DFT results

| crystal | symmetry | system | method | remark | result | observed |
|---|---|---|---|---|---|---|
| ordered Ga0.5Al1.5O3 | R3 | - | PBEsol | - | volume per atom 8.8 Å³/atom | - |
| GaAl3Sb2As2 | Pm | +2% uniaxial strain along [010] | r2SCAN | - | calculated electronic band gap 0.65 eV | - |
| clinopyroxene CoCaSi2O6 | - | [010] axis strained uniaxially by -1% | MACE-MPA-0 (machine-learned potential) | - | volume per atom 11.6 Å³/atom | unstrained CoCaSi2O6 (C2/c): volume = 11.09 Å³/atom (diffraction) |
| ordered Cd0.5Zn0.5Te | R3m | -2.25% biaxial strain parallel to (0001), zero out-of-plane strain | LDA | - | nearest-neighbor distance averaged over all atoms 2.608 angstrom; min. Cd–1NN distance 2.706 angstrom; longest Cd–neighbour distance in the first coordination sphere 2.726 angstrom | - |
| W-Ta-Co compound W3Ta3Co7 | R3m | - | PET-OMat-S (machine-learned potential) | - | elastic stiffness coefficient c44 86.67 GPa; ν_VRH 0.300; vL (polycrystal) 5.102 km s⁻¹; polycrystalline transverse sound velocity 2.729 km s⁻¹; θD^el 383.8 K | - |
| GeSi3O8 | Pmmm | -1.5% uniaxial strain along [001] | PBE | - | reciprocal of the direction-averaged inverse hole effective mass 1.281 m_0; E_strain 2.849 meV per atom; axial stress under uniaxial loading (tensile positive) -7.357 GPa | - |
| MnP-type nickel monosilicide | - | -1.5% biaxial strain parallel to (001), zero out-of-plane strain | r2SCAN | - | density of states within about 0.2 eV of the Fermi energy 0.238 states/eV per atom; E_strain 8.112 meV per atom; ⟨σ∥⟩ (tension positive) -7.268 GPa | - |
| FePdPt2 | P4/mmm | - | PET-OMat-S (machine-learned potential) | not the ground state; without LO-TO splitting | top zone-centre optical mode 205 cm⁻¹ | - |
| Si3P4 | P63 | - | PBE | without LO-TO splitting | top zone-centre optical mode 526 cm⁻¹ | Si3P4 (P-43m): highest zone-centre phonon = 494 cm⁻¹ (nanostructure, infrared absorption) |
| Li3As | P63/mmc | - | PET-OMat-S (machine-learned potential) | - | G_VRH 30.96 GPa; aggregate Young's modulus Y (VRH) 71.66 GPa; elastic stiffness coefficient c11 88.88 GPa; elastic stiffness coefficient c12 18.52 GPa; elastic stiffness coefficient c13 0.63 GPa; elastic stiffness coefficient c33 96.73 GPa | - |
| ordered Ge0.3Si0.7 | R3m | (010) plane strained biaxially by -0.8% | Tersoff (force field) | - | E_strain 1.609 meV per atom; ⟨σ∥⟩ (tension positive) -1.573 GPa | - |
| Mg-La-Tl compound MgLaTl | P-62m | [11-20] axis strained uniaxially by +0.8% | PBEsol | - | E_strain 0.394 meV per atom; axial stress under uniaxial loading (tensile positive) 0.541 GPa | - |